Simulation summary

Formula; Space group; Method; Mean atomic volume [Å³/atom]; measured
HfTi3S2O6; #12; WC; 12.6; -
NaCuO; I4/mmm; MACE-MPA-0 (machine-learned potential); 15.8; volume 15.27 Å³/atom (diffraction)